First-principles data

RbOs2O6 (Fd-3m)
functional: RPBE
magnetic moment: 0.00 μB per atom

triclinic CuWO4
functional: PBE+D3
remark: in its own antiferromagnetic order
magnetic moment: 0.00 μB per atom

ThSi (Pnma)
functional: vdW-DF3-opt2
lattice constant a: 7.939 Å
lattice constant b: 4.119 Å
lattice constant c: 5.875 Å
lab value: a = 7.88, b = 4.15, c = 5.89 Å (diffraction, on the paper's own axes)

BaZnF4 (Cmc2_1)
functional: r²SCANh
isotropic shear modulus: 28.2 GPa
isotropic Young's modulus: 73.5 GPa
isotropic Poisson's ratio: 0.305
elastic constant C11: 142 GPa
elastic constant C12: 44.8 GPa
elastic constant C13: 68.6 GPa

EuB6 (Pm-3m)
functional: vdW-DF-cx
lattice constant a: 4.144 Å
lab value: a = 4.17 Å (cubic)

rock-salt HoN
functional: optB88-vdW
remark: 4f levels left out
calculated least direct gap: 0.50 eV
lab value: HoN (Fm-3m): smallest direct gap 1.48 eV (film, optical spectroscopy)

SmBiW2O9 (Pnma)
functional: DFT (r2SCAN)
lattice constant a: 32.444 Å
lattice constant b: 5.670 Å
lattice constant c: 4.005 Å
lab value: a = 32.38, b = 5.664, c = 3.996 Å (293 K, diffraction, on the paper's own axes)

Ca2N (R-3m)
functional: revPBE
formation energy: -0.64 eV per atom

Pb4FeSb6S14 (P21/c)
functional: PBE0
remark: in its own antiferromagnetic order
magnetic moment: 0.00 μB per atom

FeSi-type OsSi (P2_13), on the r2SCAN structure
functional: hybrid DFT (HSE06)
calculated band gap: 1.14 eV
lab value: band gap 0.34 eV (cubic)

CaB4O7 (P2_1/c)
functional: vdW-DF2
lattice constant a: 7.924 Å
lattice constant b: 10.012 Å
lattice constant c: 14.651 Å
cell angle β: 121.17 degrees

cubic CaZrO3 (Pm-3m)
functional: SCAN
calculated least direct gap: 4.21 eV

Cr2O3 (R-3c)
functional: r²SCAN+U
remark: with HSE06's ε∞
highest phonon at Γ with LO-TO splitting: 748 cm⁻¹

monoclinic CuF2
functional: DFT-PBE
volume: 12.4 Å³ per atom
lab value: volume 11.57 Å³/atom (diffraction)

rock-salt CaSe (Fm-3m)
functional: revPBE
calculated least direct gap: 3.11 eV
lab value: smallest direct gap 4.9 eV (at an unstated temperature)

Al2W3O12 (Pbcn)
functional: r²SCAN, at 300 K with vibrations
volume: 15.5 Å³ per atom